Cs3NbO8 (I-42m): calculated and measured properties

Lattice constant c
- calculated, DFT-HSE06: 8.468 Å
- calculated, DFT-PBEsol: 8.188 Å
- calculated, DFT-PBE: 8.538 Å
- calculated, DFT-r2SCAN: 8.28 Å
- expt.: 8.345 Å (powder X-ray diffraction)

Lattice constant a
- calculated, DFT-HSE06: 7.45 Å
- calculated, DFT-PBE: 7.516 Å
- calculated, DFT-r2SCAN: 7.438 Å
- calculated, DFT-PBEsol: 7.372 Å
- expt.: 7.395 Å (powder X-ray diffraction)

Highest zone-center phonon (calculated without LO-TO splitting)
- calculated, vdW-DF-cx: 880.5 cm⁻¹
- calculated, SevenNet-l3i5 (machine-learned potential): 928 cm⁻¹
- calculated, MACE-MPA-0 (machine-learned potential): 817.9 cm⁻¹
- calculated, DFT-PBE: 880.1 cm⁻¹
- calculated, DFT-r2SCAN: 908 cm⁻¹
- calculated, DFT-PBEsol: 908.8 cm⁻¹
- expt.: 835 cm⁻¹ (powder, room-temperature Raman)